Simulation summary

| compound | symmetry | functional | result | experiment |
|---|---|---|---|---|
| Sr2HfGeO6 | I4/m | hybrid DFT (HSE06) | computed smallest direct band-gap energy Eg,dir 6.45 eV | - |
| Mg4TeSe3 | P-3m1 | hybrid DFT (HSE06) | computed smallest direct band-gap energy Eg,dir 2.06 eV; computed band gap including spin-orbit coupling 1.36 eV | - |
| ordered Ac2Te0.5Se0.5S2 | P2_1/m | hybrid DFT (HSE06) | computed smallest direct band-gap energy Eg,dir 1.35 eV; computed band gap including spin-orbit coupling 1.24 eV | - |
| Cs2Te | Pnma | HSEsol | computed smallest direct band-gap energy Eg,dir 2.56 eV; computed band gap including spin-orbit coupling 2.40 eV; ρ 4.30 g/cm³; formation energy with respect to competing phases 8 meV/atom | band gap 3.3 eV, density 4.3 g/cm³ (pycnometric) |
| Bi3Ga2RhO9 | P-3 | HSE06+D3 | computed smallest direct band-gap energy Eg,dir 2.73 eV; computed band gap including spin-orbit coupling 2.63 eV; ρ 7.94 g/cm³; formation energy with respect to competing phases 89 meV/atom | - |
| ordered Na0.5Li0.5CaLuSiO4F2 | I4_1/acd | hybrid DFT (HSE06) | computed smallest direct band-gap energy Eg,dir 6.48 eV | - |
| InB3P4 | I-42m | DFT (r2SCAN) | computed smallest direct band-gap energy Eg,dir 0.82 eV | - |
| sperrylite (PtAs2) | - | hybrid DFT (HSE06) | computed smallest direct band-gap energy Eg,dir 1.48 eV; computed band gap including spin-orbit coupling 0.70 eV | band gap 0.5 eV (polycrystal, thermal gap, approximate, sintered sample, resistivity vs temperature) |
| AlB3O6 | C2/m | hybrid DFT (HSE06) | computed smallest direct band-gap energy Eg,dir 7.21 eV | - |
| In6Ga6O15(AsO4)2 | P321 | hybrid DFT (HSE06) | computed smallest direct band-gap energy Eg,dir 2.64 eV; computed band gap including spin-orbit coupling 2.49 eV | - |
| In2Te5 | Cc | HSE06+D3 | computed smallest direct band-gap energy Eg,dir 1.55 eV; computed band gap including spin-orbit coupling 1.29 eV; ρ 6.30 g/cm³; formation energy with respect to competing phases 0 meV/atom | - |
| YBiO3 | R3c | hybrid DFT (HSE06) | computed smallest direct band-gap energy Eg,dir 4.52 eV | YBiO3 (defective fluorite-type cubic, Fm-3m): smallest direct gap 3.6 eV (film, spectroscopic ellipsometry and optical transmission) |